Simulation summary

[hybrid DFT (HSE06)] WPt5Zn4 in P4/mmm, (110) surface, 5.9 Å film: theoretical band gap = 0.0 eV
[DFT (r2SCAN)] gallium aluminum nitride (GaAl2N3) in I-4m2, No. 119, (100) slab, 6.3 Å slab: electron affinity = 3.3 eV
[DFT (LDA)] Au2Bi3 intermetallic in P6_3/mmc, No. 194, (0001) slab, 20.0 Å slab: density of states within about 0.2 eV of the Fermi level = 0.500 states/eV per atom
[hybrid DFT (HSE06)] sodium lithium thallium chloride (Na2LiTlCl6) in R3, No. 146: theoretical gap between filled and empty levels = 3.818 eV
[hybrid DFT (HSE06)] barium tin telluride (BaSn2Te3) in Pmc2_1, No. 26, (110) slab, 8.2 Å slab: mean distance to the nearest neighbour = 2.986 Å, distance between the film's outermost nuclei = 8.271 Å, shortest distance between two atoms = 2.833 Å
[DFT (r2SCAN)] silver nickel gallium fluoride (Ag2NiGaF8) in Cmmm, No. 65, (010) slab, 7.4 Å slab: density of states within about 0.2 eV of the Fermi level = 0.290 states/eV per atom, spin polarisation near the Fermi level = 83.10 %, largest spin moment on one atom = 1.527 μB
[DFT (LDA)] WZ InAs, point defect Si_{In}, 1 of 18 replaced: theoretical gap between filled and empty levels = 0.000 eV
[r2SCAN+D3(BJ)] lanthanum indium oxide (La4In2O) in I4/mmm, No. 139, (100) slab, 9.8 Å slab: surface energy = 1.0 J/m2
[MACE-MPA-0+D3(BJ) (machine-learned potential)] SrOs2O6 in P-31m, (10-11) surface, 10.2 Å film: surface energy = 1.0 J/m2
[DFT (r2SCAN)] YbPb intermetallic in P4/mmm, No. 123, (110) slab, 7.5 Å slab: mean distance to the nearest neighbour = 3.366 Å, distance between the film's outermost nuclei = 5.143 Å, shortest distance between two atoms = 3.366 Å
[DFT (PBEsol)] VNiGe in Pnma, (010) surface, 3.6 Å film: surface energy = 2.2 J/m2
[DFT (r2SCAN)] Ir2CoAl, (11-20) film, about 8 Å thick: density of states within about 0.2 eV of the Fermi level = 0.814 states/eV per atom, spin polarisation near the Fermi level = -2.81 %, largest spin moment on one atom = 1.953 μB
[PBEsol+D3(BJ)] Cs2BaCd2Te4 in C2/m, (010) surface, 4.7 Å film: electron affinity = 1.9 eV
[LMBJ] orthorhombic MgSiN2: theoretical widest gap near the Fermi level = 5.603 eV, theoretical gap between filled and empty levels = 5.603 eV [experiment: band gap = 5.6 eV (wurtzite-type superstructure, orthorhombic, powder, X-ray absorption and emission spectroscopy)]
[r2SCAN+D3(BJ)-ATM] lithium gallium oxide (LiGaO2) in I-42d, No. 122, (110) slab, 7.9 Å slab: surface energy = 1.6 J/m2
[DFT (r2SCAN)] Co2Ni3 in R-3m: formation energy = 0.0 eV/atom
[DFT (r2SCAN)] Zr2Rh2Ag in P4/mbm, Ti substituting for Zr, 1 in 12: substitution energy = 0.3 eV
[hybrid DFT (HSE06)] In4S2Se3Te, neutral point defect Te_{S} (site 1 of 2) in a sheet, 20 atoms per supercell (remark: doubtful): ionization potential = 6.1 eV
[rVV10] HfSbTe4 in C2/m, No. 12: volume = 33 Å³/atom
[SCAN+rVV10] Hg7STe6 in I-4m2: theoretical gap between filled and empty levels = 0.000 eV
[vdW-DF3-opt2] CaAuZn3 intermetallic in Cmcm, No. 63, (110) slab, 15.3 Å slab: density of states within about 0.2 eV of the Fermi level = 0.462 states/eV per atom
[TASK] copper aluminum indium selenide (Cu3Al2InSe6) in C2, No. 5: hole mass (harmonic mean over directions) = 0.631 m_e
[DFT (r2SCAN)] WIr intermetallic in P4/mmm, No. 123, (110) slab, 7.8 Å slab: density of states within about 0.2 eV of the Fermi level = 0.885 states/eV per atom
[DFT (PBEsol)] TaAg3Pt5 in Imm2: volume = 16 Å³/atom
[DFT (LDA)] YSc2Ir3 intermetallic in P4/mmm, No. 123 (remark: doubtful: it includes the strain energy of another functional's geometry): formation energy = -0.9 eV/atom
[DFT (r2SCAN)] SrIrZn2 in P63/mmc, (10-10) surface, 7.4 Å film: surface energy = 1.1 J/m2
[r2SCAN+rVV10] tetragonal Fe2B in I4/mcm: density of states within about 0.4 eV of the Fermi level = 0.465 states/eV per atom, spin polarisation near the Fermi level = -43.19 %, largest spin moment on one atom = 2.479 μB [experiment: ordered moment = 1.9 μB (tetragonal CuAl2-type, for Fe)]
[PET-OMAD-S (machine-learned potential)] LiAl4InS4Se4 in P-42m, No. 111: elastic constant C44 = 18.73 GPa, highest zone-centre vibration of the computed cell = 467.6 cm⁻¹, energy of mixing from LiIn5S4Se4 and LiAl5S4Se4 in the P-42m structure = -11.64 meV/atom, Poisson's ratio (Hill average) = 0.283
[DFT (r2SCAN)] In7P5Sb2 in R3m, No. 160, neutral point defect V_{P} (site 5 of 5), 42 atoms per supercell: theoretical gap between filled and empty levels = 0.000 eV
[hybrid DFT (HSE06)] cadmium mercury sulfide (Cd4HgS5) in Imm2, No. 44, (100) slab, 8.3 Å slab: surface energy = 0.3 J/m2
[BLYP] lanthanum yttrium aluminum oxide (La2YAlO6) in R-3, No. 148, point defect Ca_{Y}, 1 of 4 replaced (remark: doubtful: it includes the strain energy of another functional's geometry): substitution energy = 3.4 eV
[PBEsol+SOC] Ir2Co2NiAl5 intermetallic, (110) surface slab, ~8 Å slab cut parallel to the {101} planes of the tetragonal parent structure: density of states within about 0.2 eV of the Fermi level = 0.605 states/eV per atom